formula	space group	experiment	functional	energy of formation [eV per atom]
Zr$_2$Co	I4/mcm	formation enthalpy -79.3 kJ/mol (by direct synthesis calorimetry)	revPBE+D3	-0.3
LaTi$_2$Al$_{20}$	Fd$\bar{3}$m	-	rev-vdW-DF2	-0.3